{"compound": "Al2 Mn1 Ti1", "space_group": "No. 123", "method": "r²SCAN", "K0 [GPa]": 100}
{"compound": "Bi1 Sb1 Te4", "space_group": "No. 10", "method": "r2SCAN+rVV10", "cell volume per atom [Å^3/atom]": 33.0}
{"compound": "Sc4TeS5", "space_group": "C2/m", "method": "r²SCAN", "volumetric mass density [g/cm3]": 3.41, "E_hull (compound itself excluded from the hull) [meV/atom]": 27, "E_coh per atom [eV/atom]": 5.36}
{"compound": "As3 Cu2 Sc1 Ti1", "space_group": "No. 160", "method": "r²SCAN", "volumetric mass density [g/cm3]": 6.13, "E_hull (compound itself excluded from the hull) [meV/atom]": 23, "E_coh per atom [eV/atom]": 4.32, "DOS at EF [per eV per atom]": 0.20}
{"compound": "Pd16 Si7 Ti6", "space_group": "No. 225", "method": "r²SCAN", "volumetric mass density [g/cm3]": 8.55, "E_hull (compound itself excluded from the hull) [meV/atom]": 82, "E_coh per atom [eV/atom]": 5.04, "DOS at EF [per eV per atom]": 0.52}
{"compound": "Cs1 Hf5 N10 Zr4", "space_group": "No. 166", "method": "r²SCAN", "enthalpy of formation [eV/atom]": -1.80}
{"compound": "Ca5AlSiSb", "space_group": "Ima2", "system": "(201) surface", "method": "r²SCAN", "specific surface energy [J/m2]": 0.71}
{"compound": "Ca3 Cu2 La1 Si6 Sr2 Zn4", "space_group": "No. 12", "method": "r²SCAN", "net magnetic moment μ [μB/atom]": 0.00}
{"compound": "Ba1 Bi1 Br2 I1 Sr2", "space_group": "No. 123", "system": "(001) surface plane", "method": "r²SCAN", "specific surface energy [J/m2]": 0.20}
{"compound": "antifluorite K2Se", "space_group": "Fm-3m", "method": "HSE", "cell volume per atom [Å^3/atom]": 38.1, "experiment": "volume 37.69 Å³/atom (diffraction)"}
{"compound": "Be4 Cu9 Mg8", "space_group": "No. 1", "system": "(001) surface plane", "method": "GGA-PBEsol", "specific surface energy [J/m2]": 0.96}
{"compound": "C1 Sb3 Sr2 Th3", "space_group": "No. 193", "method": "r²SCAN", "K0 [GPa]": 61}